| crystal | symmetry | system | expt. | functional | remark | volume per atom [Å³/atom] |
|---|---|---|---|---|---|---|
| GaBSb2 | P3m1 | - | - | PET-OMAD-S (machine-learned potential) | - | 22.7 |
| NaSr2SiI | P4mm | uniaxial strain ε = -1% along [001] | - | PET-OMat-S (machine-learned potential) | - | 43.6 |
| CaMgAsI | Pmm2 | (001)-plane biaxial strain: +1% | - | GGA-PBEsol | - | 35.9 |
| SrCaZrTiO6 | I-4 | - | - | MACE-MPA-0 (machine-learned potential) | - | 12.9 |
| Mn3Co3Pt2 | P4mm | uniaxial strain ε = +2.4% along [110] | - | GGA-PBE | not the ground state | 13.5 |
| Zr2MoRh3 | R-3m | - | - | PET-OMat-S (machine-learned potential) | - | 17.0 |
| BiTeCl | P6_3mc | (0001)-plane biaxial strain: +1% | - | DFT-LDA | - | 30.7 |
| beta-SnF2 | - | - | volume 18.11 Å³/atom (diffraction) | GGA-PBEsol | - | 17.5 |
| dolomite-type SrB2SnO6 | - | - | volume 11.82 Å³/atom (diffraction) | r²SCAN | - | 12.0 |
| LaZn2 | P6/mmm | - | LaZn2 (Imma): volume 23.00 Å³/atom (diffraction) | DFT-LDA | - | 20.7 |
| WCu | P4/nmm | - | - | PET-MAD-S 1.6 (machine-learned potential) | - | 14.1 |
| LaPd5 | P6/mmm | - | volume 17.97 Å³/atom (diffraction) | GGA-PBEsol | - | 17.9 |
| Ti2VCo3 | P3m1 | at 6 GPa | - | SevenNet-0 (machine-learned potential) | - | 12.5 |
| LiAg2Pb | Fm-3m | - | - | PET-MAD-S 1.6 (machine-learned potential) | - | 19.6 |
| GeScSb3Te7 | P3m1 | - | - | DFT-LDA | - | 29.7 |
| AlB5N3P3 | Amm2 | at a pressure of 1.5 GPa | - | r²SCAN+rVV10 | - | 12.0 |
| Cd5S4Te | I-4m2 | - | - | GGA-PBEsol | - | 26.5 |
| GeSi3O8 | P312 | P312-ordered, unlike-pair fraction 50% | - | rigid-ion Morse (force field) | - | 17.6 |
| InBNP | P3m1 | (0001)-plane biaxial strain: -1.6% | - | PBE+D3 | - | 13.6 |
| beta-GaN | - | (001)-plane biaxial strain: +2% | unstrained GaN (P63mc): volume 11.52 Å³/atom (diffraction) | r²SCAN | - | 11.6 |
| MgSnO2 | Imma | - | - | PET-MAD-S 1.6+D3(BJ) (machine-learned potential) | - | 16.4 |
| Hf3ZrN4 | C2/m | uniaxial strain ε = -1% along [001] | - | GGA-PBEsol | - | 11.4 |
| WS2 | P63/mmc | at 3 GPa | WS2 (P63/mmc) at ambient pressure: volume 17.68 Å³/atom (diffraction) | GFN1-xTB (tight binding) | - | 16.3 |
| InGaAlAs3 | Cm | uniaxial strain ε = -1% along [001] | - | SevenNet-l3i5 (machine-learned potential) | - | 25.5 |